DFT results

Formula  Space group  Case  Method  Remark  Result  expt.
Sc₂Ru₃Pt  R3̄m  -  DFT (r2SCAN)  -  density of states within about 0.2 eV of the Fermi level 0.637 states/eV per atom  -
WVC  P3̄m1  -  PET-MAD-S 1.6 (machine-learned potential)  -  elastic constant C44 95.52 GPa; Poisson's ratio (Hill average) 0.290; longitudinal speed of sound in a polycrystal 6.142 km/s; transverse speed of sound in a polycrystal 3.339 km/s; elastic Debye temperature 489.4 K  -
CaAg₂Ge₂  I4/mmm  uniaxial [110] strain of +1%  hybrid DFT (HSE06)  -  volume 21 Å³/atom  unstrained CaAg2Ge2 (I4/mmm): volume = 20.49 Å³/atom (diffraction)
VWS₂Te₂  P3m1  -  BEEF-vdW  -  formation energy -0.5 eV/atom  -
L12 NbRu₃  -  uniaxial [001] strain of +2%  DFT (r2SCAN)  without LO-TO splitting  highest zone-center phonon 201 cm-1  -
Mg2SiO4  Fd-3m  +3% biaxial strain in the (110) plane, other dimensions held  DFT (PBEsol)  -  static dielectric constant 9  unstrained Mg2SiO4 (forsterite, Pnma): static permittivity = 6.22 (298 K)
LaPt4Al3  R-3m  -  DFT (PBEsol)  -  formation energy -1.1 eV/atom  -
TaTiN2  P321  -  WC  -  density of states within about 0.4 eV of the Fermi level 0.414 states/eV per atom  -
LaCuTe  P6̄m2  -  AM05+SOC  -  calculated band gap 0.0 eV  -
Ga₂Al₃P₃As₂  Imm2  -  DFT (r2SCAN)  doubtful  electron effective mass 0.37 m_e  -
KNaTe  P6̄2m  -  DFT (LDA)  doubtful: it includes the strain energy of another functional's geometry  formation energy -1.0 eV/atom  -
RbBa₂TaO₅  Immm  -  r²SCAN+D3(BJ)  -  calculated band gap 3.8 eV  -
RuPtCoNi₅  P4/mmm  -  DFT (r2SCAN)  -  volume 12 Å³/atom  -
Li₂BaHfO₄  I4̄2m  -  hybrid DFT (HSE06)  -  volume 14 Å³/atom  -
Ru₂Cu₃  I4/mmm  -  DFT (r2SCAN)  -  density of states within about 0.2 eV of the Fermi level 0.953 states/eV per atom; Drude plasma energy (mean over directions) 6.456 eV; Drude plasma energy (in the basal plane) 7.554 eV; Drude plasma energy (along c) 3.304 eV; resistivity times mean free path, ρλ (mean over directions) 6.002 10⁻¹⁶ Ω m²; resistivity times mean free path, ρλ (in the basal plane) 4.419 10⁻¹⁶ Ω m²  -
Na₂TiSe₃  Imm2  -  DFT (PBEsol)  doubtful  hole mass (harmonic mean over directions) 1.004 m_e  -
cubic inverse perovskite Sr₃GeO  -  -  DFT (PBEsol)  -  highest zone-centre vibration of the computed cell 356.1 cm⁻¹  -
LiHf₂Ti  P4/mmm  -  HISS  -  elastic constant C13 43.55 GPa; elastic constant C33 69.24 GPa; elastic constant C44 48.70 GPa; Poisson's ratio (Hill average) 0.206; longitudinal speed of sound in a polycrystal 3.848 km/s; transverse speed of sound in a polycrystal 2.341 km/s  -
CaY₂SnO₆  R3  -  evGW0@r²SCAN  -  calculated smallest direct gap 6.017 eV  -
LaSc2Al3  P4/mmm  -  PET-OMat-S (machine-learned potential)  -  volume 22 Å³/atom  -
PbB₂HfSe₆  R3̄  -  DFT (PBEsol)  -  elastic constant C13 38.83 GPa; elastic constant C33 46.40 GPa; elastic constant C44 19.37 GPa; Poisson's ratio (Hill average) 0.327; longitudinal speed of sound in a polycrystal 3.589 km/s; transverse speed of sound in a polycrystal 1.821 km/s  -
V6In2N  Fm-3m  -  DFT (PBEsol)  without LO-TO splitting  highest zone-center phonon 557 cm-1  -
Hf2SnS2Se4  P3m1  -  DFT (LDA)  doubtful: the gap is so narrow that the bands may be inverted  electron effective mass 0.42 m_e  -
Be2Mg2Se3Te  R3m  +1% uniaxial strain along [1-100]  DFT (r2SCAN)  -  lowest optical phonon at the zone centre (negative if imaginary) 29.20 cm⁻¹; mean electronic relative permittivity 5.229; long-wavelength refractive index (mean over directions) 2.287  -
Be₂Zn₃Se₅  R3m  -  LAK  -  calculated smallest direct gap 2.929 eV  -
ordered Sr₀.₅Ca₀.₅O  I4₁/amd  -  GW (G0W0 from r²SCAN)  -  calculated smallest direct gap 5.552 eV  -
CoRuPd₂Si₂  P4̄m2  -  DFT (r2SCAN)  doubtful: the cell and its end members may not have kept one structure  energy of mixing from CoPdSi and RuPdSi in the P4/nmm structure -40.59 meV/atom  -
TiAg₂  P6/mmm  -  optB88-vdW  -  density of states within about 0.4 eV of the Fermi level 0.866 states/eV per atom  -
ordered PbS₀.₄Se₀.₆  I4/mmm  -1.5% (001) biaxial strain  DFT (r2SCAN)  -  volume 28 Å³/atom  -
Hf2SSe2Te  P3m1  -  LDA (VWN)  -  density of states within about 0.2 eV of the Fermi level 0.211 states/eV per atom  -
Co₃N  P6₃22  uniaxial [0001] strain of +1.5%  rMGGAC  -  magnetic moment 1.0 μB/atom  -
InAl₃BP₅  R3m  -  DFT (r2SCAN)  -  formation energy -0.4 eV/atom  -